Compound  Symmetry  System  Theory  Calculated band gap [eV]  experiment
rhombohedral zinc zirconium oxide (ZnZrO₃)  R3c  -  DFT-HSE06  5.53  -
trigonal Pd-Ag-Cu compound Pd₃AgCu₂  P3̄m1  strained +1.2% in shear between [112̄0] and [0001]  HISS  0.00  -
hexagonal SiGe  P6̄m2  -  DFT-PBEsol  0.26  Si0.5Ge0.5 (alloy, amorphous): optical gap = 1.45 eV (film, hydrogenated a-Si,Ge:H, about 50 at.% Ge, glow discharge, Tauc plot)
chalcopyrite MgGeAs₂  -  -  DFT-HSE06  1.52  -
rhombohedral BePb₃S₃Se  R3m  -  DFT-HSE06  0.00  -
orthorhombic palladium nickel germanide (PdNiGe₂)  Pmc2₁  fixed CoNiGe₂ cell  DFT-HSE06  0.00  -
trigonal KNaTeBr₆  P312  [112̄0] axis strained uniaxially by -0.5%  B3PW91  3.70  -
Hf2CN  P63/mmc  -  BEEF-vdW  0.00  -
BeAl2Te3Se  P1  -  r2SCAN+rVV10  2.03  -
trigonal TiTaCSe₂  P3m1  -  rVV10  0.00  -
Hf2N2Se  P63/mmc  -0.75% biaxial strain in the (0001) plane  DFT-PBEsol  0.54  -
rhombohedral lutetium gallium aluminum oxide (LuGaAl₂O₆)  R3m  -  DFT-HSE06  4.64  -
triclinic zirconium tantalum niobium sulfide (Zr₂TaNb₅S₁₂)  P1  -  DFT-r2SCAN  0.63  -
monoclinic vanadium germanide (VGe)  Cm  P = 3 GPa  DFT-HSE06  0.00  -
KRbO  P4/nmm  -  DFT-HSE06  2.64  -
monoclinic calcium lead chloride (CaPb₂Cl₆)  C2/m  -  DFT-r2SCAN  4.30  -
NbWCN  Pmn21  -  DFT (LDA)  0.00  -
orthorhombic Tl-Cu-Bi compound TlCu₂Bi  Pmmn  -  DFT-HSE06  0.00  -
orthorhombic Ti-Mo compound TiMo₅  Cmmm  -  MS-PBEl  0.00  -
Cs2GeCl5I  I4mm  -0.75% biaxial strain in the (110) plane  HISS  2.53  -
YMoN3  Ama2  +1.5% biaxial strain in the (010) plane  DFT-PBEsol  0.93  -
orthorhombic vanadium molybdenum oxide (V₂MoO₈)  Cmm2  [010] axis strained uniaxially by -1.5%  evGW0@r2SCAN  2.64  -
tetragonal Ti-Zr compound TiZr₂  I4/mmm  -  DFT (LDA)  0.00  -
orthorhombic Hg₅S₃Te₂  Imm2  -  HSEsol  0.00  -
hexagonal Nb₄SnC₂P  P6̄m2  fixed Nb₄GaC₂P cell  SCAN  0.00  -
rhombohedral Te₂Se  R3m  P = 1.5 GPa  r2SCAN+D3(BJ)  0.51  -
hexagonal magnesium zinc oxide (MgZnO₂)  P6̄m2  [11̄00] axis strained uniaxially by +2.4%  DFT-HSE06  2.90  MgZnO2 (alloy, P63mc): band gap = 4.5 eV (film)
AlB2N3  P-4m2  -  DFT-HSE06  3.55  -
ullmannite-type IrSbSe  -  -  DFT-HSE06  1.91  -
rhombohedral CdNS₃  R3̄  -  rVV10  0.00  -
orthorhombic Ag-Cu compound AgCu₅  Cmmm  -  DFT-HSE06  0.00  -
cubic Ta-Ir-Cu-Al compound TaIrCuAl  F4̄3m  -  B3PW91  1.17  -